Computed values

Compound; Space group; System; Method; Result; measured
NiAs-type nickel(II) telluride; P6_3/mmc; -; SevenNet-l3i5 (machine-learned potential); atomic volume 18.5 Å^3/atom; volume 18.45 Å³/atom (diffraction)
hexagonal NbSSe; P6_3mc; on the lattice of MoSSe; PBE+D3(BJ); "elastic stiffness coefficient c33 90.80 GPa; elastic stiffness coefficient c44 3.13 GPa; ν_VRH 0.353"; -